DFT results

## GeSnO4 [Cmmm]
SevenNet-0+D3(BJ) (machine-learned potential) results
volume: 11.0 Å³/atom

## O4 Si1 Sn1 [Pmn2_1, no. 31]
GGA-PBEsol results
volume: 10.0 Å³/atom

## Si4 Ti1 W1 [Amm2, no. 38]
GGA-PBEsol results
volume: 13.8 Å³/atom

## Ni4 Pd3 Pt4 Si5 [Pm, no. 6]
PET-OMat-S (machine-learned potential) results
volume: 14.1 Å³/atom

## Hf3 O8 Zr1 [P-4m2, no. 115], +3% (100) biaxial strain
SevenNet-0 (machine-learned potential) results
volume: 11.8 Å³/atom

## Al3 N4 Y1 [R-3m, no. 166]
GGA-PBE results
volume: 10.0 Å³/atom

## As1 O6 Pb2 Ta1 [Fm-3m, no. 225]
PET-MAD-S 1.6 (machine-learned potential) results
volume: 13.7 Å³/atom

## Hf2 K1 La1 O6 [Amm2, no. 38]
SevenNet-l3i5 (machine-learned potential) results
volume: 14.1 Å³/atom

## Co3Fe [C2/m], -2.4% biaxial strain in the (001) plane
SevenNet-0 (machine-learned potential) results
volume: 10.9 Å³/atom

## Se [P3_121, no. 152]
r2SCAN+D3(BJ) results
remark: doubtful: it relaxed to a cell whose proportions differ from the given one's by over 8%
volume: 26.9 Å³/atom
experiment: volume = 27.26 Å³/atom (diffraction)

## F6 Nb1 Zr1 [Fm-3m, no. 225], -1.5% (001) biaxial strain
GGA-PBE results
volume: 17.7 Å³/atom

## 24R-SiC
PET-MAD-S 1.6 (machine-learned potential) results
volume: 10.3 Å³/atom
experiment: volume = 10.37 Å³/atom (24-layer polytype, diffraction)

## monoclinic KO3Cl
PET-MAD-S 1.6+D3(BJ) (machine-learned potential) results
volume: 16.6 Å³/atom
experiment: volume = 17.05 Å³/atom (diffraction)

## O5 Ta2 [Cmmm, no. 65], +0.8% (001) biaxial strain
MACE-MPA-0+D3(BJ) (machine-learned potential) results
volume: 14.3 Å³/atom
experiment: unstrained O5 Ta2 (Pmmm): volume = 12.73 Å³/atom (diffraction)

## monoclinic CsHSO4
SevenNet-0 (machine-learned potential) results
volume: 17.5 Å³/atom
experiment: volume = 16.31 Å³/atom (diffraction)

## Pb6 S1 Se2 Te3 [P3m1, no. 156]
rev-vdW-DF2 results
volume: 42.0 Å³/atom

## Ir3Co7 [P3m1]
PET-OMat-S (machine-learned potential) results
volume: 12.3 Å³/atom

## Mg4 O7 Zn3 [Cm, no. 8], -3% [001] uniaxial strain
SevenNet-l3i5 (machine-learned potential) results
volume: 9.7 Å³/atom

## PdCoGaAl [P4mm], at 2 GPa
PET-OMat-S (machine-learned potential) results
volume: 13.2 Å³/atom

## Ag6 Au1 Pd1 [P4/mmm, no. 123], -3% [001] uniaxial strain
SevenNet-0 (machine-learned potential) results
volume: 17.7 Å³/atom

## Cd2BeS2Se [P3m1]
PBE+D3(BJ) results
volume: 22.1 Å³/atom

## BaSc2TiO6 [Imm2]
rigid-ion Morse (force field) results
volume: 12.9 Å³/atom

## Al1 Co1 [P2_13, no. 198]
EAM (force field) results
volume: 14.0 Å³/atom

## pyrophanite (MnTiO3), +1% [0001] uniaxial strain
MACE-MPA-0 (machine-learned potential) results
volume: 11.5 Å³/atom
experiment: unstrained MnTiO3 (R-3): volume = 10.89 Å³/atom (diffraction)